DFT results

| crystal | symmetry | system | method | remark | result | observed |
|---|---|---|---|---|---|---|
| VBO4 | I-4 | - | r²SCAN+U | - | shear modulus of elasticity 25 GPa; Young's modulus E 54 GPa | - |
| pyrochlore yttrium digermanate | - | - | HSE06 | - | lattice thermal conductivity along the most conductive direction at room temperature from the Boltzmann transport equation with HSE06 6.33 W m-1 K-1 | - |
| Na3AgMgTeO6 | C2 | - | HSE06 | - | calculated smallest direct band-gap energy Eg,dir 2.61 eV | - |
| Mg6NiO8 | Fm-3m | temperature: 300 | HSE06 | - | lattice thermal conductivity along the most conductive direction at room temperature from the Boltzmann transport equation with HSE06 18.55 W m-1 K-1; isotopically pure mean κL at room temperature (HSE06, BTE) 19.24 W m-1 K-1; four-phonon scattering fraction for heat-carrying phonons at room temperature (BTE, HSE06) 3.7 %; phonon MFP at 50% of cumulative κL at room temperature from the HSE06 Boltzmann transport equation 45.2 nm; phonon thermal conductivity along a at room temperature from the BTE with HSE06 force constants 18.55 W m-1 K-1; HSE06 phonon thermal conductivity in the b direction at room temperature from Boltzmann transport theory 18.55 W m-1 K-1 | - |
| SnGeSiO6 | P312 | - | r²SCAN | - | cell volume per atom 9.6 Å³/atom | - |
| Zn3InP3 | P42/nmc | - | r²SCAN | - | magnetic moment per atom 0.00 μB per atom | - |
| CaFeN4 | P-1 | - | r²SCAN | - | E_f -0.20 eV atom⁻¹ | - |
| AgFeV2O7 | P-1 | - | r²SCAN+U | - | cell volume per atom 12.9 Å³/atom | volume 12.93 Å³/atom (293 K, diffraction) |
| CsTlAg2Mn6Te8 | Pmc21 | - | r²SCAN+rVV10 | - | cell volume per atom 32.8 Å³/atom | - |
| BeSiS3 | P42/mcm | - | GW (G0W0 from r²SCAN) | - | calculated energy gap 4.13 eV | - |
| Sc2BiTe | Pbcm | - | the Boltzmann equation for a metal (r²SCAN, scaled by Ziman's formula, with PBEsol's spin-orbit correction) | - | ρph(77 K) from Ziman's resistivity formula 4.45 μΩ·cm | - |
| MgInGa2 | P4/mmm | (111) face | r²SCAN | - | surface formation energy 0.45 J/m2 | - |
| Sc2Te2Se | R-3m | - | r²SCAN+rVV10 | - | cell volume per atom 27.5 Å³/atom | - |
| Pb4Zr3TiO12 | Pm | - | HSEsol | - | magnetic moment per atom 0.00 μB per atom | - |
| BaFe2N2 | C2/c | temperature: 300 | Boltzmann equation in PET-OMat, on a structure that the potential relaxed and DFT didn't | - | direction-averaged lattice thermal conductivity at room temperature from the phonon BTE with a machine-learning interatomic potential 3.18 W m-1 K-1; BTE-calculated κ_latt in the direction of easiest heat flow at room temperature (ML interatomic potential) 3.45 W m-1 K-1; Boltzmann-transport lattice thermal conductivity κl along the poorest-conducting direction at room temperature from a machine-learned force field 2.79 W m-1 K-1; ratio of maximum to minimum directional lattice thermal conductivity at room temperature from the Boltzmann transport equation with a machine learning interatomic potential 1.24; isotopically pure mean κL at room temperature (MLIP, BTE) 3.19 W m-1 K-1; mean relative phonon linewidth at room temperature (BTE, machine-learning potential) 2.26 % | - |
| Sr2La2CdZnTl2 | P-4m2 | spin-orbit: if heavy | Eliashberg theory (on r²SCAN's linear response, with PBEsol's spin-orbit correction) | - | superconducting critical temperature Tc (isotropic Migdal–Eliashberg, r2SCAN, with any spin–orbit coupling correction) 0.0 K; superconducting transition temperature from anisotropic Eliashberg theory in r2SCAN, including any correction for spin-orbit coupling 0.0 K; electron-phonon mass enhancement parameter λ at the r2SCAN level, after any spin-orbit coupling correction 0.32; ω_log (r2SCAN, with any SOC correction) 7.6 meV; r2SCAN electronic specific heat coefficient γ, including any spin-orbit correction 9.63 mJ/(mol K²); product λ⟨ω²⟩ of EPC constant and mean square phonon frequency 25 meV² | - |
| MgTiF6 | R-3 | temperature: 300 | r²SCAN | - | phonon thermal conductivity along the c axis at room temperature from r2SCAN Boltzmann transport calculations 4.90 W m-1 K-1 | - |
| Mg3NbNi8Ga3Ge | Pm-3m | - | a learned potential, at 300 K with vibrations, on a structure that the potential relaxed and DFT didn't | - | volume at room temperature from a machine-learned potential including vibrational effects 12.96 Å³/atom | - |
| Zr5Si4 | P41212 | - | r²SCAN | - | cell volume per atom 18.5 Å³/atom | - |
| ScGe2 | Cmcm | (041) surface | r²SCAN | - | workfunction 4.49 eV | - |
| KSi2P3 | C2/c | temperature: 300 | r²SCAN | - | phonon thermal conductivity along the c axis at room temperature from r2SCAN Boltzmann transport calculations 0.89 W m-1 K-1 | - |
| Mg5Ag2Sb4 | I-42m | - | Meep, on r²SCAN with the gap of HSE06 | - | wire grid polarizer contrast ratio at 365 nm 53.0 dB; optical transmission through the wire-grid polarizer (WGP) at 365 nm 55 % | - |
| SrCoSi3 | I4mm | - | r²SCAN | - | calculated energy gap 0.00 eV | - |
| ZrNb3O | P4/nmm | spin-orbit: if heavy | isotropic Eliashberg theory in r²SCAN | - | superconducting transition temperature from isotropic Eliashberg theory 9.2 K | - |
| CuCd2GaS4 | Cm | - | HSE06 | - | calculated smallest direct band-gap energy Eg,dir 1.14 eV | - |
| Si2O3Br2 | R3 | temperature: 300 | HSE06 | - | lattice thermal conductivity along the most conductive direction at room temperature from the Boltzmann transport equation with HSE06 1.05 W m-1 K-1; isotopically pure mean κL at room temperature (HSE06, BTE) 0.98 W m-1 K-1; four-phonon scattering fraction for heat-carrying phonons at room temperature (BTE, HSE06) 22.2 %; phonon MFP at 50% of cumulative κL at room temperature from the HSE06 Boltzmann transport equation 2.7 nm; phonon thermal conductivity along a at room temperature from the BTE with HSE06 force constants 1.05 W m-1 K-1; HSE06 phonon thermal conductivity in the b direction at room temperature from Boltzmann transport theory 1.05 W m-1 K-1 | - |
| HgMoAsPSe2 | P3m1 | - | an optimally tuned hybrid with spin-orbit coupling | - | calculated energy gap 1.15 eV | - |
| IrSiTe | Pbca | - | HSEsol | - | cell volume per atom 18.4 Å³/atom | - |
| TaSe3 (tantalum triselenide) | P21/m | - | r²SCAN | only rough, in a semimetal | intermediate-to-maximum principal plasma frequency ratio 0.39 | - |
| NaRh3Ga2 | P6/mmm | - | r²SCAN | - | magnetic moment per atom 0.00 μB per atom | - |
| MgGe3Te4 | R-3m | - | r²SCAN+rVV10 | - | K0 54 GPa | - |
| MnFe2CoAl4 | P4/mmm | - | r²SCAN | - | E_f -0.32 eV atom⁻¹ | - |